Crystal, Symmetry, experiment, Theory, Result
cubic ordered Mg0.25Hg0.75S, P-43m, -, r2SCAN+rVV10, crystal density 6.32 g/cm³; ΔE vs. competing phases 54 meV per atom; cohesive energy of the solid 2.60 eV/atom
hexagonal TaC, P63/mmc, "TaC (Fm-3m): shear modulus = 221 GPa, Young's modulus = 560 GPa", r²SCAN, shear modulus G 193 GPa; tensile modulus 486 GPa
cubic Li3TaO4, I-43m, "Li3TaO4 (alloy, Fm-3m): smallest direct gap = 4.95 eV (diffuse reflectance)", HSE06, computed minimum direct band gap 6.08 eV
Sc5SiSe4, I4/m, -, r2SCAN+rVV10, computed band gap 0.00 eV